DFT results

Within HSE06@PBE, rhombohedral MgGeN2 (space group R-3m) is found to have a theoretical minimum direct band gap of 4.159 eV. Experimentally, MgGeN2 (Pna21) has a band gap of 4.28 eV (film, optical transmittance).

Within WC, rhombohedral LuBSe3 (space group R-3c) is found to have a theoretical minimum direct band gap of 1.940 eV.

rhombohedral YKS2 (space group R-3m) (at 6 GPa) was studied in HSE06@PBE, where its theoretical minimum direct band gap equals 3.834 eV.

CdTe (+3% (001) biaxial strain) was studied in B3LYP, where its theoretical minimum direct band gap equals 1.623 eV. Measurements on unstrained CdTe (F-43m) find a band gap of 1.51 eV (single crystal, 300 K, optical absorption).

rock-salt BaTe (space group Fm-3m) (uniaxial strain ε = -0.75% along [001]) was studied in PBE+D3(BJ), where its theoretical minimum direct band gap equals 1.865 eV.

Within GW (G₀W₀@PBEsol), tetragonal Li2CN2 (space group I4/mmm) (uniaxial strain ε = +2% along [001]) is found to have a theoretical minimum direct band gap of 5.966 eV.

Within DFT (PBEsol), cubic In2ZnS4 (space group Fd-3m) is found to have a theoretical minimum direct band gap of 1.380 eV. Experimentally, In2ZnS4 (P63mc) has a band gap of 2.46 eV (powder, diffuse reflectance).

rhombohedral YSeF (space group R-3m) was studied in PBE0@PBE, where its theoretical minimum direct band gap equals 5.022 eV.

Within GW (G₀W₀@PBE), trigonal Al2ScN3 (space group P3m1) is found to have a theoretical minimum direct band gap of 4.133 eV.

Within HSE06@PBE, cubic Cs2TeI6 (space group Fm-3m) is found to have a theoretical minimum direct band gap of 2.154 eV.

rock-salt CaSe was studied in hybrid DFT (HSE06), where its theoretical minimum direct band gap equals 4.094 eV. Measurements on CaSe (Fm-3m) find a smallest direct gap of 4.9 eV (NaCl type, single crystal, 2 K, direct gap at X point).

Within DFT (PBE), tetragonal PtS (+1% uniaxial deformation along [001], cell otherwise fixed) (remark: doubtful: the gap is so narrow that the bands may be crossed or inverted) is found to have a theoretical minimum direct band gap of 0.124 eV. Experimentally, unstrained PtS (P42/mmc) has a band gap of 1.4 eV (powder, diffuse reflectance).

Within GW (G₀W₀@LDA), tetragonal MgKAs (space group P4/nmm) is found to have a theoretical minimum direct band gap of 1.607 eV.

Within GW (G₀W₀@PBE), WZ InP is found to have a theoretical minimum direct band gap of 1.249 eV. Measurements on InP (P63mc) find a band gap of 1.42 eV (nanostructure, 300 K, photoluminescence).

Within DFT (LDA), rhombohedral SnMgO3 (space group R-3) (in the MgTiO3 lattice) is found to have a theoretical minimum direct band gap of 3.586 eV.

wurtzite BP (space group P63mc) (-1.2% (11-20) biaxial strain) was studied in WC, where its theoretical minimum direct band gap equals 2.543 eV. Experiment gives BP (F-43m) a smallest direct gap of 4.25 eV (film, photo- and electroreflectance).

Within AM05, trigonal ordered In0.5Al0.5P0.5As0.5 (space group P3m1) is found to have a theoretical minimum direct band gap of 1.219 eV.

Within DFT (PBEsol), half-Heusler CoTiSb (space group F-43m) (+2.4% (001) biaxial strain) is found to have a theoretical minimum direct band gap of 1.645 eV.

zinc-blende ZnO was studied in PW91, where its theoretical minimum direct band gap equals 0.723 eV. As measured, it has a band gap of 3.27 eV (zinc blende).

Within LAK, rhombohedral ordered Al0.5Ga0.5N (space group R-3m) (in the ScGaN2 lattice) is found to have a theoretical minimum direct band gap of 2.402 eV.

Within DFT (PBEsol), GaP (at 2 GPa) is found to have a theoretical minimum direct band gap of 2.004 eV. Experiment gives GaP (F-43m) at ambient pressure a smallest direct gap of 2.78 eV (E0 end point of the alloy series).

Within B3LYP, tetragonal TiSiC2 (space group P-4m2) is found to have a theoretical minimum direct band gap of 1.985 eV.

Within PBE0, marcasite-type FeSe2 is found to have a theoretical minimum direct band gap of 2.806 eV.

tetragonal ordered ZnSe0.5Te0.5 (space group P-4m2) (-3.6% (001) biaxial strain) was studied in PBE0@PBE, where its theoretical minimum direct band gap equals 2.558 eV. In the lab, unstrained ZnSe0.5Te0.5 (alloy, F-43m) shows a band gap of 2.12 eV.

alpha-LiGaO2 (space group R-3m) was studied in HSE06@PBE, where its theoretical minimum direct band gap equals 5.921 eV. Experimentally, LiGaO2 (Pna21) has a band gap of 5.2 eV.

Within HSE06@PBE, trigonal Zn2CaP2 (space group P-3m1) is found to have a theoretical minimum direct band gap of 1.926 eV.

tetragonal ordered AlAs0.5Sb0.5 (space group P-4m2) was studied in PBE0, where its theoretical minimum direct band gap equals 1.966 eV.

Within PBE0, marcasite FeS2 (at 5 GPa) is found to have a theoretical minimum direct band gap of 3.489 eV.

Within DFT (PBE), cubic TiCs2Cl6 (space group Fm-3m) ((001) in-plane biaxial strain of +1.6%, no out-of-plane cell relaxation) is found to have a theoretical minimum direct band gap of 2.274 eV.

Within DFT (PBE), trigonal ordered In0.5Al0.5P (space group P3m1) is found to have a theoretical minimum direct band gap of 1.467 eV. As measured, In0.5Al0.5P (alloy, F-43m) has a smallest direct gap of 2.61 eV (film, 6e+17 carriers per cm³, p-type cladding layer in laser structure, photoreflectance).

cubic FeVSb (at 2 GPa) was studied in DFT (LDA), where its theoretical minimum direct band gap equals 0.886 eV.

3C-SiC (space group F-43m) (+4.5% uniaxial strain along [111]) was studied in hybrid DFT (HSE06), where its theoretical minimum direct band gap equals 5.375 eV. In the lab, unstrained SiC (3C, F-43m) shows a smallest direct gap of 6.0 eV (298 K).